When Fe4Li3Mo4NaO20 (Cm) is calculated with r2SCAN+U, the largest atomic moment is 3.84 μB, the magnetisation is 0.00 T and the lead of parallel spins over the best other order is -201 meV per magnetic atom.

We ran HSE06 hybrid DFT on AlMnO6Ta (P42nm) and found that its largest atomic moment is 2.60 μB, its magnetisation is 0.00 T and its lead of parallel spins over the best other order is -1 meV per magnetic atom.

We ran r2SCAN meta-GGA on AgCuO2Pd (I4/mmm) and found that its largest atomic moment is 0.33 μB, its magnetisation is 0.00 T, its size of the spin polarisation at Fermi level is 0.00 % and its lead of parallel spins over the best other order is -10 meV per magnetic atom.

When Ca5NaNi4O12 (C2) is calculated with r2SCAN+U, the largest atomic moment is 1.94 μB and the magnetisation is 0.24 T.

In experiments on ErGe2Mn2 (I4/mmm), the ordered moment is 7.7 μB (for Er, 4.2 K, neutron powder diffraction). We ran r2SCAN meta-GGA on ErGe2Mn2 (I4/mmm) (remark: 4f moments left out) and found that its largest atomic moment is 3.48 μB, its magnetisation is 0.00 T, its size of the spin polarisation at Fermi level is 0.00 % and its lead of parallel spins over the best other order is -50 meV per magnetic atom.

We ran r2SCAN+rVV10 on In2Te5V2 (P3m1) (remark: the magnetic order is undecided) and found that its largest atomic moment is 2.50 μB, its magnetisation is 0.00 T, its size of the spin polarisation at Fermi level is 0.00 % and its lead of parallel spins over the best other order is -31 meV per magnetic atom.

We ran r2SCAN meta-GGA on GaLi2Mn2Te5 (Cc) and found that its largest atomic moment is 4.27 μB, its magnetisation is 0.34 T, its size of the spin polarisation at Fermi level is 100 % and its lead of parallel spins over the best other order is 22 meV per magnetic atom.

When Fe5Pd (P4/mmm) is calculated with r2SCAN meta-GGA (remark: the magnetic order is undecided), the largest atomic moment is 3.14 μB, the magnetisation is 2.25 T, the size of the spin polarisation at Fermi level is 61 % and the lead of parallel spins over the best other order is 4 meV per magnetic atom.